DFT results

Within PBE+U, Ba3Sr2Mn5O15 in P-3m1 is found to have a total magnetic moment per atom of 0.12 μB/atom. Within HSE03, CoF2 in P42/mnm (+1.6% biaxial strain in the (001) plane) is found to have a total magnetic moment per atom of 1.00 μB/atom. CuFe2Co2Ni7 in P-4m2 was studied in PW91, where its total magnetic moment per atom equals 1.03 μB/atom. Within PBEsol, CeRuPO in P4/nmm is found to have a total magnetic moment per atom of 0.12 μB/atom. Measurements on it find a saturation moment per atom of 0.1075 μB (tetragonal ZrCuSiAs type, single crystal, along c, 2 K, SQUID magnetization). Mn2PI in Cm (-3% uniaxial strain along [100]) was studied in HSE06, where its total magnetic moment per atom equals 0.00 μB/atom. BaMnS3 in P63/mmc was studied in PBEsol, where its total magnetic moment per atom equals 0.59 μB/atom. Within r²SCAN, CaCdCr4O8 in Pmmn is found to have a total magnetic moment per atom of 0.00 μB/atom. Within PBEsol, cubic Mn3Ga in Fm-3m is found to have a total magnetic moment per atom of 0.01 μB/atom. When Mn3Ga (cubic D0_3, Fm-3m) is measured, the saturation moment per atom is 0.133 μB (film, 300 K, on V-buffered MgO, possible atomic disorder). L12 FeNi3 in Pm-3m (+1.5% uniaxial strain along [001], other dimensions held) was studied in WC, where its total magnetic moment per atom equals 1.18 μB/atom. Measurements on unstrained FeNi3 (Pm-3m) find a saturation moment per atom of 1.183 μB (magnetic induction). Within AM05, CaY2CrO6 in R-3 (-3% biaxial strain in the (0001) plane, other dimensions held) is found to have a total magnetic moment per atom of 0.20 μB/atom. CrMoN2 in R-3m (on the lattice of TiMoN2) was studied in PBE, where its total magnetic moment per atom equals 0.68 μB/atom. Rb2Ni2Ge2O7 in P-31m was studied in r²SCAN, where its total magnetic moment per atom equals 0.00 μB/atom. IrV3O8 in C2/m was studied in r²SCAN, where its total magnetic moment per atom equals 0.17 μB/atom. HfNb2TiO8 in Cmm2 (+4.5% biaxial strain in the (010) plane) was studied in PBEsol, where its total magnetic moment per atom equals 0.17 μB/atom. Pb2RuMnO6 in I4/m was studied in PBE+U, where its total magnetic moment per atom equals 0.15 μB/atom. NbMn2Al in Fm-3m (on the lattice of VMn2Al) was studied in PW91, where its total magnetic moment per atom equals 0.48 μB/atom.